Calculated properties

formula	symmetry	system	method	volume per atom [Å³/atom]	experiment
rock-salt zirconium nitride	Fm-3m	P = 2 GPa	GGA-PBEsol	11.6	ZrN (Fm-3m) at ambient pressure: volume 11.99 Å³/atom (diffraction)